First-principles data

compound  symmetry  system  theory  remark  result  experiment
ordered Ta0.5Nb0.5Au4  Cmmm, #65  -  DFT-PBEsol  -  volume 17.0 Å³/atom  -
Mg3AlB8 (magnesium aluminum boride)  P6/mmm, #191  -  DFT-r2SCAN  -  volume 9.2 Å³/atom  -
Sc3Sn intermetallic  P6_3/mmc, #194  -  DFT-r2SCAN  -  volume 22.8 Å³/atom  -
Hf3TiIn  Imm2  -  DFT-PBEsol  -  elastic Debye temperature 242.8 K  -
1T-SiTe2  -  [11-20] axis strained uniaxially by -2%  BEEF-vdW  without LO-TO splitting  highest zone-center phonon 294 cm-1  -
Si3C  R3m, #160  under an applied pressure of 10 GPa  GFN1-xTB (tight binding)  -  theoretical band gap 0.00 eV  -
YScO4 (yttrium scandium oxide)  Cm, #8  -  DFT-HSE06  -  theoretical band gap 5.37 eV  -
ordered Ta4Al0.5Ga0.5Ge  P422, #89  (001)-plane biaxial strain: +2.4%  TASK  -  theoretical band gap 0.00 eV  -
ordered AlAs0.25Sb0.75  Pmm2, #25  -  DFT (LDA)  -  electron effective mass 0.20 m_e  -
ordered ZrS0.5Se1.5  P-3m1, #164  -  DFT-HSE06  doubtful: it includes the strain energy of another functional's geometry  formation energy -1.60 eV/atom  -
RbCsGeBr4  I4mm, #107  -  r²SCAN+D3(BJ)-ATM  -  lowest optical phonon at the zone centre (negative if imaginary) -39.83 cm⁻¹; mean electronic relative permittivity 4.726; long-wavelength refractive index (mean over directions) 2.174  -
TiNbC2 (titanium niobium carbide)  Pmm2, #25  at the lattice parameters of WNbC2  DFT-r2SCAN  -  lowest optical phonon at the zone centre (negative if imaginary) -64.37 cm⁻¹  -
TiAuZnSn  Pmmm  -  optB86b-vdW  -  volume 17.5 Å³/atom  -
Sr4GeSI2  P2/m, #10  -  AM05  -  volume 34.9 Å³/atom  -
TiTaCu intermetallic  P4/nmm, #129  -  PET-OMat-S (machine-learned potential)  -  volume 15.7 Å³/atom  -
BaSr2Zr3O9 (barium strontium zirconium oxide)  P4/mmm, #123  -  PBE0-1/3  -  theoretical smallest direct gap 6.736 eV  -
wolframite-type NiMoO4  P2/c  -  PET-OMat-S (machine-learned potential)  not the ground state; without LO-TO splitting  highest zone-center phonon 803 cm-1  highest zone-centre phonon = 852 cm⁻¹ (polycrystal, 295 K, Raman spectroscopy)
ordered In0.25Al0.75Sb0.25As0.75  P3m1, #156  -  DFT-r2SCAN  -  hole mass (harmonic mean over directions) 0.247 m_e  -
In5Al2P4As3  R3m  +2.4% biaxial strain in the (0001) plane  PET-OMAD-S+D3(BJ) (machine-learned potential)  without LO-TO splitting  highest zone-center phonon 436 cm-1  -
CoSbS  Pca2_1, #29  -  DFT-PBEsol  -  highest zone-centre vibration of the computed cell 364.0 cm⁻¹  -
zinc-blende ZnSe  F-43m  -1% biaxial strain in the (110) plane  TM  -  volume 22.0 Å³/atom  unstrained ZnSe (F-43m): volume = 22.55 Å³/atom (diffraction)
alpha-MoCl3  C2/m  -  r²SCAN+rVV10  -  magnetic moment 0.00 μB/atom  -
NbW intermetallic  Fd-3m, #227  -  DFT-PBEsol  -  volume 16.4 Å³/atom  -
HfNb2C2N  P3m1  -  optB86b-vdW  -  density of states within about 0.2 eV of the Fermi level 0.317 states/eV per atom  -
Cd3Hg2SeTe4  R3m  -2.4% biaxial strain in the (10-10) plane  Stillinger-Weber (force field)  -  lowest optical phonon at the zone centre (negative if imaginary) 25.71 cm⁻¹  -
HfAuNiZn intermetallic  F-43m, #216  -  DFT-r2SCAN  -  density 13.25 g/cm³; mean distance to the nearest neighbour 2.729 Å; lattice constant a 6.303 Å; mean distance from the Ni site to its 8 nearest neighbours 2.729 Å  -
ZrSnI5Cl  P1, #1  -  DFT-PBEsol  -  longitudinal speed of sound in a polycrystal 2.287 km/s; transverse speed of sound in a polycrystal 1.325 km/s; elastic Debye temperature 130.8 K  -
CdScSe2  R-3m  -  DFT-HSE06  -  bulk modulus 46 GPa  -
Na3AlP2  Ibam  -  r²SCAN+D3(BJ)-ATM  -  theoretical band gap 1.90 eV  -
Fe3CoMn2  P4/mmm  at 2.5 GPa  SevenNet-l3i5 (machine-learned potential)  without LO-TO splitting  highest zone-center phonon 411 cm-1  -
SrMg2N2  P-3m1  -1.5% uniaxial strain along [1-100]  AM05  -  energy relative to the unstrained cell 1.776 meV/atom; uniaxial stress, positive in tension -2.543 GPa  -
SrCaAuAs (strontium calcium gold arsenide)  F-43m, #216  -  DFT-HSE06  without LO-TO splitting  highest zone-center phonon 158 cm-1  -